DFT results

PbPtK2 (No. 63)
functional: DFT-PBE
formation energy from the elements: -0.10 eV per atom

Na2Se2 (No. 194)
functional: DFT-HSE06
calculated smallest direct band-gap energy Eg,dir: 1.42 eV

Al2Pd2Sr (No. 139)
functional: DFT-r2SCAN
magnetization M: 0.00 Bohr magnetons per atom

NiCuCsF6 (No. 74)
functional: DFT-r2SCAN
calculated band-gap energy: 0.00 eV

Cu2Pd2SrSi4 (No. 105)
functional: DFT-r2SCAN
crystallographic density Dx: 6.12 g/cc
energy above the convex hull of competing phases: 125 meV atom⁻¹
cohesive energy Ec: 4.39 eV per atom
DOS(EF): 0.30 per eV per atom

V3Sc2Si4 (No. 14)
functional: DFT-r2SCAN
average volume per atom: 14.8 Å³/atom

TlRuS2O8 (No. 12)
functional: DFT-r2SCAN
magnetization M: 0.00 Bohr magnetons per atom

antiperovskite AlTi3C
functional: DFT-PBE
K0: 154 GPa
observed: bulk modulus 140.4 GPa (powder)